Calculated properties

orthorhombic TiCo₄Rh₃ in Pmm2, #25 was studied in SevenNet-0 (machine-learned potential), where its bulk modulus equals 175 GPa.

Within r2SCAN+D3(BJ), Hf2Zr2Se7Te in Cm (at 1.5 GPa) is found to have a volume of 25.0 Å3/atom.

Within revTPSS, orthorhombic PdK₂O₂ in Cmc2₁, #36 (remark: doubtful: it includes the strain energy of another functional's geometry) is found to have a formation energy per atom of -0.99 eV/atom.

hexagonal TlY₂CsTe₄ in P-6m2, #187 was studied in AM05, where its conduction-band effective mass equals 0.53 m₀.

Within SOGGA, cubic Rh₄Ti₄Sb₃As in P-43m, #215 is found to have an optical constant k at λ = 193 nm of 2.133.

Within r2SCAN+rVV10, tetragonal Cr₅VTa₄ in P4/mmm, #123 is found to have a formation energy per atom of 0.10 eV/atom.

Within DFT (PBEsol), rhombohedral BiAg₆PS₆ in R3, #146 is found to have a formation energy per atom of -0.12 eV/atom.

Within r2SCAN meta-GGA, ScAl6GaAs8 in P3m1 (remark: doubtful: the cell is unstable against strain in DFT) is found to have a C44 of 10.62 GPa, a Poisson's ratio from the Hill-averaged bulk and shear moduli of 0.344, a longitudinal wave speed c_L in a polycrystal of 5.250 km/s, an aggregate shear-wave velocity V_S of 2.560 km/s and a Debye temperature Θ_D from the average sound velocity of 298.9 K.

Within r2SCAN meta-GGA, MgLaAgGa2 in I-4m2 (on the lattice of MgLaAgSi2) is found to have an average DOS within approximately ±0.2 eV of the Fermi level of 0.402 states/eV per atom.

trigonal Al₂In₂STe₃ in P3m1, #156 (+2% isotropic strain within the (0001) plane) was studied in HSE06+D3, where its calculated direct gap E_g,dir equals 0.976 eV, its harmonic mean of the directional hole effective masses equals 0.349 m₀, its ΔE vs. the undeformed cell equals 6.215 meV/atom and its ⟨σ_∥⟩ (tension positive) equals 1.539 GPa.

Within r2SCAN+D4, C2H4N2S2 in P21/c (at 4 GPa) is found to have a harmonic mean of the directional hole effective masses of 2.387 m₀.

rhombohedral CuIn₅Se₆S₂ in R3m, #160 was studied in PET-MAD-S 1.6 (machine-learned potential) (remark: without LO-TO splitting), where its highest optical phonon frequency at Γ equals 303 1/cm.

orthorhombic Mg₅TeSe₄ in Immm, #71 was studied in r2SCAN meta-GGA, where its formation energy per atom equals -1.34 eV/atom.

tetragonal GaInAg₂Se₄ in I-4, #82 was studied in GW (G₀W₀@r2SCAN), where its calculated direct gap E_g,dir equals 2.614 eV. In experiments on AgGa0.5In0.5Se2 (alloy, I-42d), the band gap is 1.4 eV (optical transmission edge).

Within DFT (PBEsol), tetragonal Ni₂TiHfGe₄ in P4mm, #99 (remark: without LO-TO splitting) is found to have a highest optical phonon frequency at Γ of 274 1/cm.

tetragonal GaFeNi₂N in P4/mmm, #123 was studied in DFT (PBEsol), where its C13 equals 130.1 GPa, its C33 equals 405.6 GPa, its C44 equals 76.68 GPa, its largest single-site spin moment (m_max) equals 1.730 Bohr magnetons, its Poisson's ratio from the Hill-averaged bulk and shear moduli equals 0.318 and its longitudinal wave speed c_L in a polycrystal equals 6.419 km/s.